First-principles data

We ran PBE0 on tetragonal ordered AlSb0.5As0.5 (P-4m2) (cell parameters taken from Ga2SbAs) and found that its calculated smallest direct gap is 1.971 eV.

When rhombohedral B2NSb (R3m) is calculated with PBE, the density of states within about 0.2 eV of the Fermi level is 0.185 states/eV per atom and the mean Fermi velocity is 4.006 10⁵ m/s.

When triclinic GaScGeSiO7 (P1) ((001) in-plane biaxial strain of -1%) is calculated with PBEsol, the energy relative to the unstrained cell is 1.677 meV/atom and the mean in-plane stress, positive in tension is -2.384 GPa.

When unstrained BN (hexagonal, AA' stacking, P63/mmc) is measured, the highest zone-centre phonon is 1367 cm⁻¹ (infrared spectroscopy). When orthorhombic BN (Fmm2) ((010) in-plane biaxial strain of +1.5%, no out-of-plane cell relaxation) is calculated with LDA (remark: without LO-TO splitting), the highest zone-center phonon frequency is 1313 cm-1.

When GaAlB2Sb4 (Pmm2) is calculated with rVV10 (remark: without LO-TO splitting), the highest zone-center phonon frequency is 636 cm-1.

We ran PBEsol on hexagonal NiPtCo6 (P-6m2) (+2% uniaxial strain parallel to [11-20]) and found that its net magnetic moment is 1.4 μB/atom.

We ran r²SCAN+D3(BJ) on monoclinic ReMoS4 (C2/m) (+1% uniaxial strain parallel to [001]) and found that its lattice constant a is 25.09 Å, its lattice constant b is 3.138 Å, its lattice constant c is 5.564 Å, its density is 6.375 g/cm³, its mean distance to the nearest neighbour is 2.383 Å and its shortest distance from S to its first shell of neighbours is 2.367 Å.

We ran PBE+U on monoclinic Nb4Fe2Na2O13 (C2/m) and found that its formation energy is -2.6 eV/atom.

When monoclinic MoZr3C4 (C2/m) (+3% uniaxial strain parallel to [001]) is calculated with PBEsol, the density of states within about 0.2 eV of the Fermi level is 0.359 states/eV per atom, the energy relative to the unstrained cell is 13.53 meV/atom and the uniaxial stress, positive in tension is 12.11 GPa.

When trigonal Sn4CuAu3 (P-3m1) (+2.4% uniaxial strain parallel to [1-100]) is calculated with PBEsol, the mean transverse strain is -0.941 %.

We ran SevenNet-0+D3(BJ) (machine-learned potential) on tetragonal Ga5In2N7 (I-4m2) ((001) in-plane biaxial strain of -0.8%) and found that its volume is 13 Å³/atom.

We ran r2SCAN on orthorhombic PtZrSi2 (Pmn21) ((001) in-plane biaxial strain of +2.4%) and found that its density of states within about 0.2 eV of the Fermi level is 0.276 states/eV per atom.

When NaNbS2 (P63/mmc) (-2.25% biaxial strain in the (0001) plane, other dimensions held) is calculated with PBE, the lowest optical phonon at the zone centre (negative if imaginary) is 55.94 cm⁻¹.

We ran PBE+U on monoclinic FeAgPO4 (P21/c) and found that its net magnetic moment is 0.0 μB/atom.

We ran r2SCAN on YSc2N3 (Cmcm) (-2.25% uniaxial strain along [010]) and found that its volume is 15 Å³/atom.

When tetragonal SnPbCs2I6 (P4/m) is calculated with PBEsol, the lattice constant a is 8.550 Å, the lattice constant c is 6.315 Å, the density is 4.868 g/cm³ and the mean distance to the nearest neighbour is 3.267 Å.